Computed values

- gupeiite (Fe3Si), (110) surface, 7.8-Å-thick slab: DFT-PBEsol net spin moment 1.44 μB per atom
- CoP2PtW2 (Pmn21), (100) surface, 7.9-Å-thick slab: DFT-PBE E_vac − E_F 4.92 eV
- HfN3TiZr (P3m1), point defect F_N (next to 3 Hf and 3 Zr), substituted fraction x = 1/12: DFT-PBEsol substitutional energy 1.15 eV
- CuInSe2 (Pmn21), (100) surface, 8.3-Å-thick slab: DFT-PBE EA 4.51 eV [observed: CuInSe2 (chalcopyrite, I-42d): electron affinity 4.6 eV (300 K)]
- As2Ga2InP (I-4m2), (100) surface, 8.1-Å-thick slab: HSE06@PBE ionization energy 5.26 eV
- Li3PS4 (Fmm2), point defect Ge_P, at a (110) biaxial strain of -0.75% (ordered structure's axes), site fraction 1/4: DFT-PBE cell length a 7.837 Å, unit cell dimension b 8.091 Å, lattice parameter c 10.12 Å, average distance from the dopant site to its 4 nearest neighbors 2.232 Å, change in cell volume per atom 1.236 %
- AuCuAl4 (I422), (100) surface, 6.2 Å film: DFT-PBEsol electronic density of states near the Fermi level (within about 0.2 eV) 0.469 states/eV per atom
- WTa2Al9 (Fmmm): DFT-PBEsol volume per atom 15.3 Å3/atom
- NiTi2, (111)-oriented slab, approx. thickness 10 Å, Mo instead of the outermost Ti: DFT-PBE E_vac − E_F 4.46 eV
- InN2Sc (R-3m), (10-10) surface, 3.8-Å-thick slab: DFT-PBE ionization energy 4.39 eV
- CaGa2P2 (P63/mmc), point defect H_i (q = 0), 30-atom supercell: HSE06+D3(BJ) computed largest gap near E_F 0.673 eV, computed E_LUMO − E_HOMO 0.000 eV, largest single-site spin moment (m_max) 0.072 Bohr magnetons
- rock-salt CaSe (Fm-3m), (001) surface, 8.9 Å film: RPBE EA 2.05 eV [observed: CaSe (Fm-3m): electron affinity 2.32 eV (temperature dependence of conductivity and thermionic emission)]
- CaMn2P2 (P-3m1), (11-20) surface, 5.6-Å-thick slab: DFT-PBE electronic density of states near the Fermi level (within about 0.2 eV) 0.608 states/eV per atom, spin polarization near the Fermi level -24.33 %, largest single-site spin moment (m_max) 2.776 Bohr magnetons
- RuNiGe4 (R-3m), (11-20) surface, 4.1 Å film: PET-OMAD-S (machine-learned potential) E_surf 1.07 J/m²
- NiCuAl2 (P4/mmm): PET-MAD-S 1.6 (machine-learned potential) volume per atom 12.3 Å3/atom
- LiTiO2 (I41/amd): DFT-PBEsol (remark: doubtful: it includes the strain energy of another functional's geometry) formation energy per atom -2.75 eV atom⁻¹
- PbS2Ta (P63/mmc), point defect O_S, 6.25% O-doped: DFT (LDA) electronic density of states near the Fermi level (within about 0.4 eV) 0.271 states/eV per atom
- CSi3 (R3m), (11-20) surface, 5.1-Å-thick slab: DFT-PBE E_surf 1.02 J/m²
- MnP-type NiSi (Pnma): r²SCAN+rVV10 electronic density of states near the Fermi level (within about 0.2 eV) 0.244 states/eV per atom
- Cs3CuS (P63/mmc): DFT-PBEsol computed electronic band gap 1.73 eV
- GeSiSn2 (Fmm2): DFT-PBEsol cell length a 5.275 Å, unit cell dimension b 11.22 Å, lattice parameter c 5.946 Å, crystallographic density D_x 6.380 g/cc, mean NN distance 2.610 Å, minimum distance between any two atoms 2.486 Å
- O4TaTi (Cmmm): DFT-PBEsol cell length a 6.619 Å, unit cell dimension b 6.747 Å, lattice parameter c 2.984 Å, crystallographic density D_x 7.298 g/cc, mean NN distance 1.997 Å, mean separation ⟨d⟩ between tantalum and its 6 closest neighbors 2.012 Å
- wurtzite ZnO (P63mc), (10-10) surface, 14.2 Å film: DFT (r2SCAN) computed E_g (direct) 1.218 eV [observed: bulk ZnO (P63mc): band gap 3.44 eV]
- CdI2-type PtSe2: hybrid DFT (HSE06) computed electronic band gap 0.00 eV [observed: PtSe2 (1T, P-3m1): band gap 0.62 eV (film, bilayer, scanning tunneling spectroscopy)]
- GeCSi4 (P-1): DFT-PBE computed electronic band gap 0.52 eV
- Sb2SeTe2 (R3m), point defect Ge_Sb (next to 3 Se and 3 Te), substituted fraction x = 1/14: PBE+D3(BJ) (remark: doubtful) substitutional energy 0.28 eV
- γ-GaSe: DFT (LDA) volume per atom 23.7 Å3/atom [observed: GaSe (P63/mmc): volume 24.24 Å³/atom (diffraction)]
- Pb2SSe (C2/m), (010) surface, 4.2 Å film: DFT-PBEsol computed E_g (direct) 1.692 eV [observed: bulk PbS0.5Se0.5 (alloy, Fm-3m): band gap 0.33 eV (300 K)]
- lautite (AsCuS), (100) surface, 11.3-Å-thick slab: DFT-PBE (remark: doubtful: it includes the strain energy of another functional's geometry) E_surf 0.34 J/m²
- PtSiTi (F-43m), (110) surface, 8.3-Å-thick slab: rev-vdW-DF2 (remark: doubtful: the gap is so narrow that the bands may be crossed or inverted) computed E_g (direct) 0.120 eV
- trigonal Se (P3221), point defect As_Se, substituted fraction x = 1/27: DFT-PBEsol computed E_LUMO − E_HOMO 0.000 eV, computed largest gap near E_F 0.204 eV [observed: undoped Se (hexagonal, P3121): band gap 1.74 eV (300 K, direct)]
- InAlN2 (Cm): PBE+D3(BJ) conduction-band effective mass 0.17 m_0